Computed values

With r²SCAN, we obtain for MgHgSi2P4 (space group I-4) a V/N of 21.0 Å3/atom.

Calculations on PdGa2O5 (space group C2/c) with r2SCAN+rVV10 yield a theoretical density of 6.66 g/cm³, a formation energy with respect to competing phases of 16 meV atom⁻¹ and a crystal binding energy relative to isolated atoms of 4.61 eV per atom.

Calculations on PbTi11N11 (space group P4/nmm) with r²SCAN yield a net magnetic moment μ of 0.00 Bohr magnetons per atom.

With r2SCAN+U, we obtain for Co2GaF7 (space group P-1) a theoretical density of 4.63 g/cm³ and a formation energy with respect to competing phases of 26 meV atom⁻¹.

With GGA-PBEsol, we obtain for the Y7Zn2H10 (001) surface (space group I4/mmm) a surface formation energy of 1.48 J/m2.

With PBE0, we obtain for Lu2MgSnO6 (space group P2_1/c) a net magnetic moment μ of 0.00 Bohr magnetons per atom.

Calculations on Li6Ba6BeB47 (space group P4mm) with r²SCAN yield a bulk modulus K of 141 GPa.

Calculations on rhombohedral AlF3 with r²SCAN yield a formation energy per atom of -3.87 eV per atom. Experimentally, it has a formation enthalpy of -1504 kJ/mol (298 K).

Calculations on ZnB4Sb3 (space group Cmcm) with r2SCAN+rVV10 yield a V/N of 16.4 Å3/atom.

With vdW-DF3-opt2, we obtain for Bi2PdB8N8 (space group R-3m) a theoretical density of 4.78 g/cm³, a formation energy with respect to competing phases of 88 meV atom⁻¹ and a total density of states (TDOS) at EF of 0.07 per eV per atom.

Calculations on Na19Sm13Bi8O40 (space group P1) with r2SCAN+rVV10 yield a theoretical density of 6.54 g/cm³ and a formation energy with respect to competing phases of 37 meV atom⁻¹.

Calculations on YNi2C2 (space group Pm) with r²SCAN yield a theoretical density of 6.48 g/cm³, a formation energy with respect to competing phases of 45 meV atom⁻¹, a crystal binding energy relative to isolated atoms of 6.05 eV per atom and a total density of states (TDOS) at EF of 0.39 per eV per atom.

Calculations on Ni2TaO4 (space group P2/m) with r2SCAN+U yield a G of 34 GPa and a Young's modulus of elasticity of 93 GPa.

Calculations on Zr5Bi2As (space group Pnma) (spin-restricted) with r2SCAN+rVV10 yield a formation energy per atom of -0.72 eV per atom.

With r²SCAN, we obtain for TiRuO4 (space group I41md) a calculated energy band gap of 0.00 eV.

With r2SCAN+rVV10, we obtain for ZrAu2AsP (space group Pmmn) a theoretical density of 11.10 g/cm³, a formation energy with respect to competing phases of 40 meV atom⁻¹, a crystal binding energy relative to isolated atoms of 4.64 eV per atom and a total density of states (TDOS) at EF of 0.30 per eV per atom.

With r2SCAN+rVV10, we obtain for TiO(NO3)2 (space group I-4) a V/N of 13.0 Å3/atom.

With HSE, we obtain for CuFeO2 (space group I-4m2) a V/N of 14.3 Å3/atom. In the lab, CuFeO2 (R-3m) shows a volume of 11.41 Å³/atom (diffraction).

Calculations on CuGe2O5 (space group C2/m) with r²SCAN yield a net magnetic moment μ of 0.00 Bohr magnetons per atom.

Calculations on ScNi4Si3 (space group Cmcm) with r²SCAN yield a calculated energy band gap of 0.00 eV.

With r²SCAN, we obtain for Fe2VGa (space group Fm-3m) a largest atomic magnetic moment of 2.19 μ_B, a magnetic polarization J of 0.00 T and a magnitude of the spin polarization at the Fermi level of 0.00 %.

With r2SCAN+rVV10, we obtain for PtWCl6 (space group P2/m) a largest atomic magnetic moment of 0.46 μ_B, a magnetic polarization J of 0.00 T and a ferromagnetic stabilization energy relative to the lowest competing magnetic order of -12 meV per magnetic atom.

With r²SCAN, we obtain for the TiMo4Mn3 (10-11) surface (space group R-3m) a surface formation energy of 2.31 J/m2.

Calculations on Mn2AuAl (space group F-43m) with r²SCAN yield a theoretical density of 9.09 g/cm³, a formation energy with respect to competing phases of 87 meV atom⁻¹, a crystal binding energy relative to isolated atoms of 3.65 eV per atom and a total density of states (TDOS) at EF of 0.48 per eV per atom.